Simulation summary

1. AlB2-type TaB₂: WC volume 9.1 Å³ per atom [experiment: volume 8.81 Å³/atom (diffraction)]
2. NbMo₃Al₄ (Pm): PBEsol volume 15.3 Å³ per atom
3. ScGaY₂N₄ (Cmmm): LDA volume 12.4 Å³ per atom
4. MoSi2-type Au₂Al, +0.5% (001) biaxial strain: PBEsol volume 16.2 Å³ per atom